Computed values

According to PBE+D3(BJ), CuC2N2Se2 [P-1, triclinic] has a V/N of 18.4 Å³ per atom. At the PBEsol level, rutile (titanium dioxide) (under biaxial strain of +1.5% in the (110) plane) shows a V/N of 10.6 Å³ per atom. Experiment gives unstrained TiO2 (P42/mnm) a volume of 10.41 Å³/atom (diffraction). At the PET-OMat-S (machine-learned potential) level, SrCaO2 [Pnma, orthorhombic] shows a V/N of 16.3 Å³ per atom. At the GFN1-xTB (tight binding) level, ZrSi5N8 [I-4] (+0.75% biaxial strain in the (001) plane) shows a V/N of 11.1 Å³ per atom. At the PBEsol level, SnHfSiO6 [P2, monoclinic] (under biaxial strain of -1% in the (001) plane) shows a V/N of 19.7 Å³ per atom. At the rev-vdW-DF2 level, WTiMo2Te8 [P3m1] shows a V/N of 25.8 Å³ per atom. At the PBE level, FeGa2Te4 [P-42m, tetragonal] shows a V/N of 31.2 Å³ per atom. At the PBEsol level, α-silicon nitride (uniaxially strained by -0.5% along [0001]) shows a V/N of 10.5 Å³ per atom. In experiments on unstrained Si3N4 (P31c), the volume is 10.49 Å³/atom (diffraction).